hybrid DFT (HSE06) run on MgS2Zn (P-4m2) finished: theoretical band-gap energy = 3.71 eV
rev-vdW-DF2 run on SSe3Zn4 (P-43m) finished: theoretical band-gap energy = 1.18 eV
DFT (PBEsol) run on (100)-oriented FeMnNi2 surface (I-4m2), 3.5 Å film (remark: not the ground state) finished: theoretical band-gap energy = 0.00 eV
hybrid DFT (HSE06) run on (010)-oriented GeO4Sn surface (P21/c), 9.3 Å film finished: theoretical band-gap energy = 3.39 eV
DFT (LDA) run on Co, (001) surface slab, about 10 Å thick, with Pt for the outermost Co finished: theoretical band-gap energy = 0.00 eV
GLLB-SC run on 2H-WTe2 (P63/mmc) finished: theoretical band-gap energy = 1.15 eV [measured: WTe2 (6-layer polytype, Pmn21): band gap 0.03 eV (film, doped, 2 layers, 10 K, ARPES)]
HSE06@PBE run on α-quartz SiO2 (P3121) finished: theoretical band-gap energy = 7.54 eV [measured: band gap 9.0 eV (quartz, approximate)]
HSE06@PBE run on BiInSe3 (R3m), sheet, 2 layers finished: theoretical band-gap energy = 1.17 eV [measured: BiInSe3 (alloy, R-3m): band gap 0.85 eV (film, optical)]
HSE06@PBE run on (100)-oriented HfO4Sn surface (Cmmm), 10.2 Å film finished: theoretical band-gap energy = 2.83 eV
DFT (PBEsol) run on (11-20)-oriented AlGaInP3 surface (P3m1), 6.0 Å film finished: theoretical band-gap energy = 0.63 eV
DFT (PBE) run on Ge4SnSiN8 (R3m) finished: theoretical band-gap energy = 1.64 eV
DFT (PBEsol) run on In2AsP (P3m1), (11-20) surface, 4.2 Å film finished: theoretical band-gap energy = 1.82 eV
DFT (PBEsol) run on (11-20)-oriented MgN2Si surface (R-3m), 5.7 Å film finished: theoretical band-gap energy = 2.19 eV [measured: bulk MgN2Si (wurtzite-type superstructure, orthorhombic, Pna21): band gap 5.6 eV (powder, X-ray absorption and emission spectroscopy)]
DFT (r2SCAN) run on (001)-oriented Co2GeSi surface (P21), 9.0 Å film finished: theoretical band-gap energy = 0.00 eV
hybrid DFT (HSE06) run on CoFe14N4Ni (I4/mmm) finished: theoretical band-gap energy = 0.00 eV
DFT (PBEsol) run on Bi3Ge4SbSe10 (Pm) finished: theoretical band-gap energy = 0.18 eV
DFT (LDA) run on AsGaIn2Sb2 (P3m1) finished: theoretical band-gap energy = 0.00 eV
hybrid DFT (HSE06) run on GaInSSe (R3m), 2D sheet, 1 layer finished: theoretical band-gap energy = 2.28 eV
hybrid DFT (HSE06) run on CuLaOSe (P4/nmm) finished: theoretical band-gap energy = 2.72 eV [measured: band gap 2.8 eV (direct)]
DFT (PBE) run on Ge2Si2TiW (C2) finished: theoretical band-gap energy = 0.00 eV
HSE06@PBE run on CaLi2O4Si (I-42m) finished: theoretical band-gap energy = 7.25 eV
HSE06@PBE run on (100)-oriented SeTe surface (C2), 22.3 Å film finished: theoretical band-gap energy = 0.65 eV [measured: bulk Se0.5Te0.5 (alloy, P3121): optical gap 0.75 eV (approximate, nominal composition, optical absorption)]
DFT (PBE) run on (001)-oriented C3Ta2V surface (Immm), 14.0 Å film finished: theoretical band-gap energy = 0.00 eV
optB88-vdW run on Si4TaTi (F222) finished: theoretical band-gap energy = 0.00 eV